PBEsol predicts that NiPdTi4 (P4/mmm) (remark: without LO-TO splitting) has an ω_max(Γ) of 322 cm-1. PBEsol predicts that O4PbSr3 (Amm2) (remark: without LO-TO splitting) has an ω_max(Γ) of 277 cm-1. PET-OMat-S (machine-learned potential) predicts that ZrRh2Cu (P4/mmm) (remark: without LO-TO splitting) has an ω_max(Γ) of 210 cm-1. r2SCAN predicts that Cd4Hg2S3Se2Te (Cm) (ε_biax = -1.2% in the (001) plane) (remark: without LO-TO splitting) has an ω_max(Γ) of 284 cm-1. PBEsol predicts that Ir2Na (Fd-3m) (remark: without LO-TO splitting) has an ω_max(Γ) of 257 cm-1. CHGNet 0.3.0 (machine-learned potential) gives DyV2O6 (P-31m) (remark: without LO-TO splitting) an ω_max(Γ) of 602 cm-1. PBEsol gives Mg6CuGa (I4/mmm) (remark: without LO-TO splitting) an ω_max(Γ) of 259 cm-1. WC gives BeKSb (P63/mmc) (remark: without LO-TO splitting) an ω_max(Γ) of 502 cm-1. PBEsol gives tetragonal scheelite BiO4V (ε_biax = +3% in the (110) plane) (remark: without LO-TO splitting) an ω_max(Γ) of 800 cm-1. As measured, unstrained BiO4V (monoclinic, C2/c) has a highest zone-centre phonon of 825 cm⁻¹ (powder, Raman spectroscopy). PBEsol gives NbTiVW (F-43m) (ε_biax = +0.75% in the (001) plane) (remark: without LO-TO splitting) an ω_max(Γ) of 239 cm-1. PBEsol gives AuPdPtSn2 (P3m1) (in the unit cell of PdAuNiSn2) (remark: without LO-TO splitting) an ω_max(Γ) of 228 cm-1. PBEsol gives AlSiTi2 (P4/mmm) (remark: without LO-TO splitting) an ω_max(Γ) of 357 cm-1. SG4 predicts that CaPtSrZn (F-43m) (remark: without LO-TO splitting) has an ω_max(Γ) of 182 cm-1. r2SCAN gives Br3Cl3Cs2Te (Cm) (remark: without LO-TO splitting) an ω_max(Γ) of 254 cm-1. SOGGA predicts that Rb2PtSe2 (Immm) (remark: without LO-TO splitting) has an ω_max(Γ) of 224 cm-1. r2SCAN+D3(BJ)-ATM predicts that KLaO2 (P63/mmc) (remark: without LO-TO splitting) has an ω_max(Γ) of 446 cm-1. HSE06 gives CuMnNNi2 (P4/mmm) (remark: not the ground state; without LO-TO splitting) an ω_max(Γ) of 671 cm-1. PBEsol predicts that IrNiPt2Ta2Zn2 (C222) (+1.6% equibiaxial strain in (001), other strain components zero) (remark: without LO-TO splitting) has an ω_max(Γ) of 215 cm-1. PBEsol predicts that As3Mg3W (Cmcm) (remark: without LO-TO splitting) has an ω_max(Γ) of 309 cm-1. optPBE-vdW gives Ag2AuIn (P4/mmm) (remark: without LO-TO splitting) an ω_max(Γ) of 135 cm-1. optB88-vdW predicts that AuCoTa (P63/mmc) (remark: without LO-TO splitting) has an ω_max(Γ) of 218 cm-1. r2SCAN predicts that Ag2HfTe4Zn (I-42m) (remark: without LO-TO splitting) has an ω_max(Γ) of 183 cm-1. PET-OMAD-S (machine-learned potential) predicts that InGa3AsSb3 (R3m) (remark: without LO-TO splitting) has an ω_max(Γ) of 240 cm-1. r2SCAN+D3(BJ)-ATM gives BaO2Zn (Cmcm) (ε_biax = +2% in the (010) plane) (remark: without LO-TO splitting) an ω_max(Γ) of 633 cm-1.